First-principles data

When a Ge dopant on an In site (site 2 of 3) in In$_{3}$ZnAsSe$_{4}$ (#1) (sublattice concentration 1/12) is calculated with r2SCAN meta-GGA, the length of lattice vector a is 5.854 Å, the b-axis length is 7.157 Å, the lattice parameter c is 7.186 Å, the mean distance between the dopant and its 4 nearest neighbours is 2.557 Å and the relative change in volume per atom is -0.538 %. When a Co dopant on an In site in CuAu-ordered InCuS$_{2}$ (#115) (sublattice concentration 1/8) is calculated with r2SCAN meta-GGA, the length of lattice vector a is 3.897 Å, the lattice parameter c is 5.461 Å, the mean distance between the dopant and its 4 nearest neighbours is 2.290 Å and the relative change in volume per atom is -2.252 %. When V substituting for Ir (site 2 of 2) in TaIr (Pmma) (16.7% V) is calculated with r2SCAN meta-GGA, the length of lattice vector a is 13.79 Å, the b-axis length is 2.914 Å, the lattice parameter c is 4.772 Å, the mean distance between the dopant and its 12 nearest neighbours is 2.869 Å and the relative change in volume per atom is 0.198 %. We ran r2SCAN meta-GGA on ZnSnSi2O7 (C2/c) and found that its length of lattice vector a is 6.491 Å, its b-axis length is 8.362 Å and its lattice parameter c is 9.389 Å. When a Co dopant on an Al site (site 1 of 2) in Al$_{3}$Sc$_{9}$O$_{2}$ (#164) (16.7% Co doping) is calculated with DFT (PBEsol), the length of lattice vector a is 6.157 Å, the lattice parameter c is 7.486 Å, the mean distance between the dopant and its 12 nearest neighbours is 3.017 Å and the relative change in volume per atom is -1.218 %. We ran r2SCAN meta-GGA on Ti$_{2}$C (#141) and found that its length of lattice vector a is 6.100 Å and its lattice parameter c is 8.608 Å. We ran r2SCAN meta-GGA on an O dopant on a B site in NiRh$_{2}$YB (#10) (sublattice concentration 1/6) and found that its length of lattice vector a is 3.963 Å, its b-axis length is 4.198 Å, its lattice parameter c is 4.201 Å, its mean distance between the dopant and its 6 nearest neighbours is 2.089 Å and its relative change in volume per atom is 0.677 %. When V$_{2}$CaO$_{6}$ (#12) is calculated with r2SCAN meta-GGA, the length of lattice vector a is 10.14 Å, the b-axis length is 3.636 Å and the lattice parameter c is 7.131 Å. In the lab, it shows a = 10.049, b = 3.671, c = 7.033 Å (powder XRD, on the paper's own axes). When Ti substituting for Zr (site 2 of 3) in Zr3W3Al2C4 (P3m1) (1 in 12) is calculated with r2SCAN meta-GGA, the length of lattice vector a is 3.136 Å, the lattice parameter c is 19.14 Å, the mean distance between the dopant and its 6 nearest neighbours is 2.246 Å and the relative change in volume per atom is -0.895 %. When S substituting for Si (site 2 of 2) in FeSi2 (Cmce) (1 in 16) is calculated with DFT (PBEsol), the length of lattice vector a is 9.856 Å, the b-axis length is 7.707 Å, the lattice parameter c is 7.758 Å, the mean distance between the dopant and its 9 nearest neighbours is 2.467 Å and the relative change in volume per atom is 0.877 %. When TiSn$_{2}$Se$_{6}$ (#162) is calculated with rev-vdW-DF2, the length of lattice vector a is 6.623 Å, the lattice parameter c is 5.914 Å, the density is 5.610 g/cm³, the average nearest-neighbor distance is 2.628 Å and the average distance from Se to its 3 nearest neighbors is 2.697 Å. When Hf$_{6}$NO (#148) is calculated with r2SCAN meta-GGA, the length of lattice vector a is 5.560 Å and the lattice parameter c is 15.46 Å.